crystal & space group & case & lab value & method & remark & result \\
\hline
Bi2O2Te & I4/mmm & interstitial H & - & a hydrogen-like model (on r2SCAN's band mass) & a hydrogen-like estimate & donor ionization energy 0.00 eV; distance of the deepest charge transition level from the closer band edge 0.00 eV \\
1T-ZrS2 & P-3m1 & - & - & r2SCAN+rVV10 & - & surface sulfur vacancy formation energy 3.66 eV \\
Zn$_3$Se$_2$S & Cc & - & - & r2SCAN+rVV10 & - & D$_{calc}$ 5.00 g/cm³; E$_{hull}$ (compound itself excluded from the hull) 5 meV/atom; cohesion energy 3.13 eV/atom \\
CrSi$_{15}$C$_8$N$_{32}$ & P1 & - & - & r2SCAN & the magnetic order is undecided & maximum local magnetic moment 1.53 Bohr magnetons; saturation magnetization 0.03 T; E(lowest non-FM order) − E(FM) 0.0 meV per magnetic atom \\
Sr4InO5 & I4 & (100) surface & - & r2SCAN & perhaps lowered by a distortion & surface energy σ 0.44 J m-2 \\
Ge$_4$TeSe$_3$ & R3m & - & - & r2SCAN+rVV10 & - & ΔH$_f$ -0.13 eV/atom \\
purple plague (Al$_2$Au) & - & - & formation enthalpy = -30.2 kcal/mol, or -0.437 eV/atom (298 K) & r2SCAN & - & ΔH$_f$ -0.48 eV/atom \\
Ca4ZnO5 & I4 & - & - & r2SCAN+rVV10 & - & net spin moment 0.00 μB per atom \\
mercury indium telluride (HgIn$_2$Te) & R$\bar{3}$m & (21$\bar{3}$4) surface & - & r2SCAN+rVV10 & perhaps lowered by a distortion & surface energy σ 0.48 J m-2 \\
pyrite-type RuS2 & Pa-3 & - & density = 6 g/cm³ (laurite, pyrite type), cohesive energy = 4.87 eV per atom (heats of formation) & r2SCAN+rVV10 & - & D$_{calc}$ 6.19 g/cm³; E$_{hull}$ (compound itself excluded from the hull) -468 meV/atom; cohesion energy 5.02 eV/atom \\
ruthenium niobium germanide (Ru$_2$NbGe) & I4/mmm & - & - & r2SCAN & the magnetic order is undecided & net spin moment 0.21 μB per atom \\
Sr2H2Te & I4/mmm & - & - & an estimate of Ce³⁺'s light (r2SCAN+U ΔSCF and a learned potential's force constants) & - & estimated Stokes shift of the Ce³⁺ emission 0.17 eV; estimated bandwidth of each component of the Ce³⁺ emission doublet at 300 K 190 meV \\
niobium boride (Nb$_3$B$_2$) & P4/mbm & - & - & PBEsol & - & bulk modulus B$_0$ 253 GPa \\
Cu$_8$Al$_3$ intermetallic & C2/m & - & - & r2SCAN+rVV10 & 71% if the elements aren't told apart & Wulff area fraction of the main facet family 36 % \\
Hf3TiN & C2/m & dilute Mo solute & - & r2SCAN & - & solution enthalpy ΔH$_{sol}$ of molybdenum 0.43 eV; enthalpy of solution of Mo at saturation 0.66 eV; volume change per Mo solute atom -6.9 Å³ \\
Mg3Au2Zn & P-3m1 & - & - & r2SCAN & - & volume per atom 17.4 Å3/atom \\
TaCsB$_2$O$_6$ & Pmn2$_1$ & - & - & r2SCAN & - & D$_{calc}$ 4.90 g/cm³; E$_{hull}$ (compound itself excluded from the hull) -19 meV/atom; cohesion energy 6.60 eV/atom \\
Ga2Al4O8(O2) & Pnnm & - & - & r2SCAN+rVV10 & - & D$_{calc}$ 3.54 g/cm³; E$_{hull}$ (compound itself excluded from the hull) 136 meV/atom; cohesion energy 5.74 eV/atom \\
zirconium copper oxide (Zr$_3$CuO) & Cmcm & (001) surface & - & r2SCAN+rVV10 & - & surface energy σ 2.19 J m-2 \\
silver zinc indium sulfide (Ag$_2$ZnIn$_2$S$_5$) & Cm & - & - & HSE06 & - & computed minimum direct energy gap 1.24 eV; computed band-gap energy (incl. SOC) 1.24 eV \\
strontium zinc oxide (SrZnO$_2$) & Pnma & - & SrZnO2 (Pnma): band gap = 3.95 eV (nanostructure, optical absorption edge) & HSE06 & - & computed minimum direct energy gap 3.90 eV \\
Au$_2$BaSiSe$_4$ & I222 & - & - & r2SCAN+rVV10 & - & net spin moment 0.00 μB per atom \\
strontium calcium niobium oxide (Sr$_5$CaNb$_{36}$O$_{96}$) & C2 & - & - & r2SCAN & - & computed energy gap 2.46 eV \\
BaPd$_3$In$_2$ intermetallic & P6/mmm & (10$\bar{1}$0) surface & - & r2SCAN & - & surface energy σ 0.92 J m-2 \\
CaMn$_3$P$_4$O$_{14}$ & P2$_1$/c & - & - & r2SCAN & - & ΔH$_f$ -2.50 eV/atom \\
gadolinium cobalt silicide (GdCoSi$_2$) & Cmcm & - & - & r2SCAN & - & D$_{calc}$ 6.92 g/cm³; E$_{hull}$ (compound itself excluded from the hull) -6 meV/atom; cohesion energy 5.24 eV/atom; D(E$_F$) 0.42 per eV per atom \\
hafnium titanium germanide (HfTi$_2$Ge) & Cmcm & (111) surface & - & r2SCAN+rVV10 & - & surface energy σ 2.30 J m-2 \\
strontium hafnium nitride (SrHf$_3$N$_4$) & R$\bar{3}$m & - & - & r2SCAN & - & D$_{calc}$ 10.99 g/cm³; E$_{hull}$ (compound itself excluded from the hull) 15 meV/atom; cohesion energy 6.76 eV/atom; D(E$_F$) 0.20 per eV per atom \\
Sc2Fe3Al & P63/mmc & (0001) surface & - & r2SCAN & - & surface energy σ 1.99 J m-2 \\
Cd1 O4 S1 & Cmcm, No. 63 & - & Cd1 O4 S1 (Pmn21): formation enthalpy = -926.17 kJ/mol (298 K) & HSE06 & - & ΔH$_f$ -1.45 eV/atom \\
YAg3P2S8 & C2/c & - & - & HSE06 & - & computed minimum direct energy gap 3.04 eV; computed band-gap energy (incl. SOC) 2.98 eV \\
HoAu2Zn9 & I41/amd & - & - & r2SCAN & 4f moments left out & net spin moment 0.00 μB per atom \\